Crystal  Symmetry  Case  Functional  Remark  Result  measured
orthorhombic NaCd  Pmmn  +2.4% uniaxial strain along [100], other dimensions held  DFT (PBEsol)  -  density of states within about 0.2 eV of the Fermi energy 0.401 states/eV per atom; E_strained − E_unstrained 1.421 meV per atom; axial stress under uniaxial loading (tensile positive) 0.986 GPa  -
orthorhombic CrSBr (chromium thiobromide)  Pmmn  spins alternating (110) planes  DFT-LDA  -  net spin moment 0.0 μB/atom  CrSBr (orthorhombic layered van der Waals, Pmmn): saturation moment per atom 0.9167 μB (single crystal, in a saturating field, magnetization)
Li2Sb2O3Te3  R3  -  DFT (PBEsol)  -  lattice parameter a 5.622 Å; c lattice constant 22.57 Å; density ρ 5.551 g/cm3; average nearest-neighbor distance 2.346 Å; minimum first-shell coordination distance d_min of Te 2.946 Å; maximum first-shell bond length around tellurium 3.350 Å  -
trigonal HgCdSe2  P3m1  at 4 GPa  rev-vdW-DF2  without LO-TO splitting  highest optical phonon frequency at Γ 198 cm-1  -
YInB2N4  P2/m  -  PET-MAD-S 1.6 (machine-learned potential)  without LO-TO splitting  highest optical phonon frequency at Γ 1700 cm-1  -
rhombohedral IrRhCo2  R-3m  -  DFT (PBE)  -  free-carrier plasma energy in the c direction 6.450 eV; bulk resistivity × MFP, directional mean 4.429 10⁻¹⁶ Ω m²; bulk resistivity × MFP, basal plane 4.254 10⁻¹⁶ Ω m²; c-axis resistivity scaling figure of merit (ρ_0λ) 4.825 10⁻¹⁶ Ω m²  -
orthorhombic ZrTi4N5  Immm  at 3 GPa  PET-MAD-S 1.6 (machine-learned potential)  -  average volume per atom 10 Å3/atom  -
CoPdNi2Ge4  Pm  -3.6% biaxial strain in the (001) plane  PET-OMat-S (machine-learned potential)  -  average volume per atom 14 Å3/atom  -
CdI2-type stannic selenide  -  -  vdW-DF-C09  without LO-TO splitting  highest optical phonon frequency at Γ 234 cm-1  -
orthorhombic TiNbSi2  Immm  -  PET-MAD-S 1.6 (machine-learned potential)  -  average volume per atom 15 Å3/atom  -
monoclinic Bi4O3S3  C2  -  HSE03  -  calculated band-gap energy 1.1 eV  -
monoclinic ScSb3Se3Te3  Cm  at 1 GPa  DFT (PBE)  -  maximum first-shell bond length around antimony 3.691 Å; volumetric change -9.150 %  -
Ba3ZrTi2O9  P4/mmm  -  DFT (PBEsol)  doubtful  directionally averaged hole effective mass (harmonic mean) 1.237 m_e  -
tetragonal Hf3ZrO8  I-42m  -  SevenNet-l3i5 (machine-learned potential)  -  average volume per atom 11 Å3/atom  -
orthorhombic W3MoO12  Pmm2  +1.6% biaxial strain in the (001) plane, other dimensions held  DFT (PBEsol)  -  average nearest-neighbor distance 1.833 Å; minimum first-shell coordination distance d_min of W 1.757 Å; maximum first-shell bond length around tungsten 1.920 Å  -
trigonal PbZn2SSe2  P-3m1  -  PET-OMAD-S (machine-learned potential)  -  C44 33.38 GPa  -